DFT results

When NaAlSe₂S (Cm, no. 8) is calculated with PET-OMAD-S (machine-learned potential) (remark: without LO-TO splitting), the highest-frequency Γ mode without LO–TO splitting is 432 cm⁻¹.
When BaPbSO₆ (P312, no. 149) is calculated with DFT-PBEsol (remark: without LO-TO splitting), the highest-frequency Γ mode without LO–TO splitting is 690 cm⁻¹.
We ran MACE-MPA-0 (machine-learned potential) on TaNiSi (F4̄3m, no. 216) (-1% equibiaxial strain in (001)) (remark: without LO-TO splitting) and found that its highest-frequency Γ mode without LO–TO splitting is 319 cm⁻¹.
We ran DFT (r2SCAN) on AgInAt₄ (I4̄, no. 82) (+1.6% equibiaxial strain in (001)) (remark: without LO-TO splitting) and found that its highest-frequency Γ mode without LO–TO splitting is 153 cm⁻¹.
When GaAl₂NAs₂ (Imm2, no. 44) is calculated with DFT-PBEsol (remark: without LO-TO splitting), the highest-frequency Γ mode without LO–TO splitting is 698 cm⁻¹.
We ran DFT-PBEsol on PbWO₃ (Pm3̄m, no. 221) (remark: without LO-TO splitting) and found that its highest-frequency Γ mode without LO–TO splitting is 578 cm⁻¹.
When TiRhCu (C2/c) (+4.5% biaxial strain in the (010) plane, other dimensions held) is calculated with DFT (r2SCAN) (remark: without LO-TO splitting), the highest-frequency Γ mode without LO–TO splitting is 236 cm⁻¹.
When WF3 (C2/m) is calculated with r²SCAN+rVV10 (remark: without LO-TO splitting), the highest-frequency Γ mode without LO–TO splitting is 607 cm⁻¹.
We ran DFT (r2SCAN) on ordered Zr₀.₅Ti₀.₅GeO₄ (Immm, no. 71) (remark: without LO-TO splitting) and found that its highest-frequency Γ mode without LO–TO splitting is 832 cm⁻¹.
We ran PET-OMat-S+D3(BJ) (machine-learned potential) on HfZr2S4Se2 (P-3m1) (remark: without LO-TO splitting) and found that its highest-frequency Γ mode without LO–TO splitting is 336 cm⁻¹.
When rutile NbO2 (P42/mnm) (on the lattice of MoO2) is calculated with DFT-PBEsol (remark: without LO-TO splitting), the highest-frequency Γ mode without LO–TO splitting is 680 cm⁻¹.
We ran rVV10 on LuScTe₂BrCl (Pmm2, no. 25) (-1.5% equibiaxial strain in (001)) (remark: without LO-TO splitting) and found that its highest-frequency Γ mode without LO–TO splitting is 266 cm⁻¹.
When SrSiAs₂ (I4̄2d, no. 122) is calculated with PET-MAD-S 1.6+D3(BJ) (machine-learned potential) (remark: without LO-TO splitting), the highest-frequency Γ mode without LO–TO splitting is 416 cm⁻¹.
We ran DFT-PBEsol on MnCo₅Pt₂ (I4/mmm, no. 139) (remark: without LO-TO splitting) and found that its highest-frequency Γ mode without LO–TO splitting is 280 cm⁻¹.
We ran CHGNet 0.3.0 (machine-learned potential) on Hf₂ZnN (P6₃/mmc, no. 194) (remark: without LO-TO splitting) and found that its highest-frequency Γ mode without LO–TO splitting is 475 cm⁻¹.
When Au2Ga2SeTe3 (C2) is calculated with DFT-PBEsol (remark: without LO-TO splitting), the highest-frequency Γ mode without LO–TO splitting is 213 cm⁻¹.
We ran r²SCAN+rVV10 on Pb₂SnCl₆ (R3̄m, no. 166) (remark: without LO-TO splitting) and found that its highest-frequency Γ mode without LO–TO splitting is 199 cm⁻¹.
When CrPd₃ (Pm3̄m, no. 221) (lattice fixed to that of CrRh₃) is calculated with DFT-PBEsol (remark: without LO-TO splitting), the highest-frequency Γ mode without LO–TO splitting is 271 cm⁻¹.
We ran DFT (r2SCAN) on gamma'-molybdenum monocarbide (P6₃/mmc, no. 194) (at a pressure of 8 GPa) (remark: without LO-TO splitting) and found that its highest-frequency Γ mode without LO–TO splitting is 723 cm⁻¹.
We ran DFT (r2SCAN) on BeZnSn₂As₄ (I4̄, no. 82) (remark: without LO-TO splitting) and found that its highest-frequency Γ mode without LO–TO splitting is 497 cm⁻¹.
When ordered Ga₂.₅Al₀.₅NAs₂ (P3m1, no. 156) is calculated with PET-OMat-S (machine-learned potential) (remark: without LO-TO splitting), the highest-frequency Γ mode without LO–TO splitting is 580 cm⁻¹.
We ran SevenNet-0+D3(BJ) (machine-learned potential) on HfPtS₄ (P3̄m1, no. 164) (biaxially strained by +2% in the (0001) plane, cell otherwise fixed) (remark: without LO-TO splitting) and found that its highest-frequency Γ mode without LO–TO splitting is 333 cm⁻¹.
We ran DFT-PBEsol on NbNi₂ (Immm, no. 71) (remark: without LO-TO splitting) and found that its highest-frequency Γ mode without LO–TO splitting is 243 cm⁻¹.
We ran DFT-PBEsol on ordered AlP₀.₈₇₅As₀.₁₂₅ (R3m, no. 160) (remark: without LO-TO splitting) and found that its highest-frequency Γ mode without LO–TO splitting is 478 cm⁻¹.
When La₂CoRh₂Ni (C2/m, no. 12) (-0.8% [010] uniaxial strain) is calculated with DFT (r2SCAN) (remark: without LO-TO splitting), the highest-frequency Γ mode without LO–TO splitting is 233 cm⁻¹.
We ran DFT-PBEsol on Cu₃AsSe₄ (P4̄3m, no. 215) (remark: without LO-TO splitting) and found that its highest-frequency Γ mode without LO–TO splitting is 218 cm⁻¹.
We ran EAM (force field) on Ni₅Au (P4/mmm, no. 123) (remark: without LO-TO splitting) and found that its highest-frequency Γ mode without LO–TO splitting is 292 cm⁻¹.
We ran DFT (r2SCAN) on Cs₂KMoBrF₅ (I4mm, no. 107) (biaxially strained by +3% in the (001) plane, cell otherwise fixed) (remark: without LO-TO splitting) and found that its highest-frequency Γ mode without LO–TO splitting is 468 cm⁻¹.
When S (P3221) (+1.5% uniaxial strain along [0001], other dimensions held) is calculated with rVV10 (remark: doubtful: it relaxed to a cell whose proportions differ from the given one's by over 8%; without LO-TO splitting), the highest-frequency Γ mode without LO–TO splitting is 468 cm⁻¹. In the lab, unstrained S (orthorhombic S8, Fddd) shows a highest zone-centre phonon of 470 cm⁻¹ (powder, Raman).
We ran DFT-PBEsol on NiAs-type SnCu (-1% equibiaxial strain in (0001)) (remark: without LO-TO splitting) and found that its highest-frequency Γ mode without LO–TO splitting is 231 cm⁻¹.
We ran N12 on Li₃H₃As₂ (Pm, no. 6) (remark: without LO-TO splitting) and found that its highest-frequency Γ mode without LO–TO splitting is 2129 cm⁻¹.
When In₂AlP₃ (Cmc2₁, no. 36) is calculated with DFT-PBEsol (remark: without LO-TO splitting), the highest-frequency Γ mode without LO–TO splitting is 424 cm⁻¹.